DFT results

Formula  Symmetry  System  Functional  Remark  Result  measured
FeSeS  P21/c  (010) surface, 8.3 Å film  r2SCAN meta-GGA  -  surface formation energy 1.23 J m⁻²  -
ZrMoN2  R-3  neutral Mo vacancy (site 1 of 2), 48-atom cell, from the pure elements  WC  doubtful: it includes the strain energy of another functional's geometry  formation energy E_f 1.99 eV  -
Ta3W2Mo4  P-3m1, trigonal  Ti_{Ta} (14-fold site), substituted fraction x = 1/12  GAM  -  density of states within about 0.4 eV of the Fermi energy 0.602 states/eV per atom  -
ordered AlAs0.125P0.375Sb0.5  R-3m, rhombohedral  -  SCAN+rVV10  doubtful: it includes the strain energy of another functional's geometry  E_form -0.14 eV atom⁻¹  -
Ta3NbPt5  Imm2  -  PET-OMat-S (machine-learned potential)  -  B_0 223 GPa  -
ordered Cs2As0.5P2.5  Cm, monoclinic  -  HSE06 hybrid DFT  -  E_form -0.50 eV atom⁻¹  -
4H(b)-TaSe2  -  Fe_{Ta} (site 2 of 2), substituted fraction x = 1/12  BEEF-vdW  doubtful: it includes the strain energy of another functional's geometry  substitution energy 1.47 eV  -
PdFeCl4  I-4  neutral Fe-on-Pd antisite, 24-atom cell  HSE06 hybrid DFT  -  net spin magnetisation per cell 20 Bohr magnetons; largest on-site spin moment 3.658 Bohr magnetons  -
VPt2Pd6  Fmmm  (100) surface, 3.8 Å film  DFT (PBEsol)  doubtful  density of states within about 0.2 eV of the Fermi energy 1.144 states/eV per atom  -
ordered Ba0.5Ca0.5Au  Fm-3m, cubic  -  DFT (PBEsol)  -  B_0 45 GPa  -
SnPtS3Se  Cm, monoclinic  atomically thin sheet, thickness 1 layer  HISS+SOC  -  theoretical energy gap 2.58 eV  -
(010) Ti3Pt2PdZn2Al surface  Amm2, orthorhombic  film 6.4 angstroms in thickness  HISS  doubtful: it includes the strain energy of another functional's geometry  surface formation energy 2.31 J m⁻²  -
MgCdZn2Se4  Cm  (010) surface, 4.1 Å film  HISS  -  theoretical minimum vertical band gap 3.716 eV  -
Mo2ZnO4  P-1  neutral Zn vacancy, 42-atom cell  r2SCAN+SOC  -  density of states within about 0.4 eV of the Fermi energy 0.300 states/eV per atom  -
AlB2-type YB2  P6/mmm, hexagonal  K_{Y}, substituted fraction x = 1/8  r2SCAN meta-GGA  -  density of states within about 0.4 eV of the Fermi energy 0.313 states/eV per atom  -
CoPt  P4/nmm, tetragonal  -  r2SCAN meta-GGA  -  volume 13.2 Å3/atom  CoPt (P4/mmm): volume = 13.34 Å³/atom (diffraction)
InGa2P3  P3m1, trigonal  -  HSE06 hybrid DFT  -  theoretical widest band gap in the vicinity of the Fermi level 1.787 eV; theoretical electronic gap between occupied and empty levels 1.787 eV  -
BaGa4O7  Pmn2_1, orthorhombic  Zn_{Ga} (site 2 of 2), substituted fraction x = 1/16  PET-OMat-S (machine-learned potential)  -  substitution energy 2.13 eV  -
Ga5Al2N5P2  P1, triclinic  neutral V_{Al} (4-fold site), 28-atom simulation cell  MS-PBEl  doubtful  net spin magnetisation per cell 0.500 Bohr magnetons; largest on-site spin moment 0.174 Bohr magnetons  -
B6P3AsSb2  Cm, monoclinic  Se_{Sb} (site 2 of 2), substituted fraction x = 1/12  MVS  doubtful: the moment doesn't fit the electron count, so bands are partly filled on this k-mesh  net spin magnetisation per cell 0.525 Bohr magnetons; largest on-site spin moment 0.161 Bohr magnetons  -
Th3Pt4  R-3  -  r2SCAN meta-GGA  -  density of states within about 0.4 eV of the Fermi energy 0.618 states/eV per atom  -
Mg3Al2Si3O12  Ia-3d  neutral O vacancy, 80-atom cell, from the pure elements  r2SCAN meta-GGA  -  formation energy E_f 6.36 eV  -
CdZn2STe2  P3m1  -  Stillinger-Weber (force field)  without LO-TO splitting  ω_max(Γ) 411 1/cm  -
YSc5S6  C2/m  (010) surface, 11.0 Å film  PET-MAD-S 1.6 (machine-learned potential)  -  surface formation energy 1.19 J m⁻²  -